Computed values

When unstrained ZnSiAs2 (I-42d) is measured, the band gap is 1.7 eV. B3LYP gives chalcopyrite zinc silicon arsenide ([001] axis strained by +3.6%, remaining dimensions unchanged) a calculated band gap Eg of 2.00 eV. optPBE-vdW gives Cu₅Ni₂ in R3̄m an average DOS within approximately ±0.2 eV of the Fermi level of 0.785 states/eV per atom, a spin polarisation in the vicinity of the Fermi level of -50.73 % and a largest atomic spin magnetic moment of 0.444 Bohr magnetons. hybrid DFT (HSE06) gives Sn₄Au₃ in R3̄m an average DOS within approximately ±0.2 eV of the Fermi level of 0.411 states/eV per atom. DFT (LDA) gives K2Ba2SbBi in P4mm an effective mass of electrons of 0.21 mₑ. DFT (LDA) gives Cu2Pd2In3Sn in Pmm2 an average DOS within approximately ±0.2 eV of the Fermi level of 0.361 states/eV per atom. DFT (r2SCAN) gives SnAlBa₂P in P2₁/m a bulk elastic modulus of 31 GPa. DFT-PBEsol predicts that Pt₆MoNb in P4/mmm (-1% (001) biaxial strain) has an atomic volume of 15.1 Å^3/atom. DFT (r2SCAN) gives Ga₂ZnCo₉ in P4/mmm (at a pressure of 12 GPa) an average DOS within approximately ±0.4 eV of the Fermi level of 0.926 states/eV per atom, a spin polarisation in the vicinity of the Fermi level of -75.95 % and a largest atomic spin magnetic moment of 1.735 Bohr magnetons. PET-OMat-S (machine-learned potential) gives B₄N₂PBi in Cm a formation energy from the elements of 0.07 eV/atom. r²SCAN+rVV10 predicts that Pd7Pb in Fm-3m has a calculated band gap Eg of 0.00 eV. DFT (r2SCAN) gives NiInSb in F4̄3m an atomic volume of 20.1 Å^3/atom. PET-MAD-S 1.6 (machine-learned potential) predicts that InGeTe₂ in Imma has a Hill-averaged shear modulus GH of 25.02 GPa, an aggregate Young's modulus Y (VRH) of 62.96 GPa, a Γ-point frequency of the computational cell's topmost phonon branch of 142.6 cm^-1, an energy relative to the R3̄m ordering of 1.552 meV per atom, a Hill-averaged Poisson ratio of 0.258 and a polycrystalline longitudinal elastic wave velocity vl of 3.447 km/s. DFT (r2SCAN) predicts that Pd2TeSeS2 in P1 (P1 order with 44% unlike pairs) (remark: doubtful: it includes the strain energy of another functional's geometry) has an energy relative to the P21 ordering of -5.994 meV per atom. DFT (LDA) gives CoW₂Ta in Fm3̄m (remark: not the ground state) an average DOS within approximately ±0.2 eV of the Fermi level of 1.089 states/eV per atom, a mean carrier speed at the Fermi energy of 2.693 10⁵ m/s, a spin polarisation in the vicinity of the Fermi level of -3.95 % and a largest atomic spin magnetic moment of 0.976 Bohr magnetons. PET-OMat-S (machine-learned potential) predicts that FeCdIn5 in Ama2 has a formation energy from the elements of 0.14 eV/atom. DFT-PBEsol gives CuIn3As2S2 in P-4m2 (remark: without LO-TO splitting) a highest-frequency Γ mode without LO–TO splitting of 293 cm^-1. DFT-PBEsol gives LuLaMgO₄ in Aem2 (at a pressure of 4 GPa) an atomic volume of 12.3 Å^3/atom. Experimentally, TiC (Fm-3m) has a volume of 10.13 Å³/atom (diffraction). BLYP gives rocksalt titanium carbide in Fm3̄m an atomic volume of 10.6 Å^3/atom. optB86b-vdW gives Ga₄Co₅Mn in P4/mmm a net spin moment of 0.47 μB per atom. PBEsol+DMFT gives Zn₂CuMgO₄ in I4̄2m a max. long-lived d moment (PM state) of 0.946 Bohr magnetons and a max. d-shell μ_inst of 0.977 Bohr magnetons. hybrid DFT (HSE06) gives LiYBaTe₃ in P2₁/m (same cell size and shape as BaYLiSe₃) a calculated smallest direct gap of 1.022 eV and a direction-averaged hole mass mh (harmonic mean) of 0.461 mₑ. rev-vdW-DF2 gives ReTaTe₄ in Pmma a mass per unit volume of 9.371 g/cc, an average nearest-neighbor distance of 2.727 angstrom, a lattice parameter a of 14.15 angstrom, a lattice parameter b of 3.574 angstrom and a lattice parameter c of 6.149 angstrom. DFT (LDA) predicts that Ga4SbAs3 in Cm has an atomic volume of 23.9 Å^3/atom. MACE-MPA-0 (machine-learned potential) gives Zr2Nb3CrN6 in P3m1 a lowest zone-centre optic mode frequency (negative when imaginary) of 75.74 cm^-1.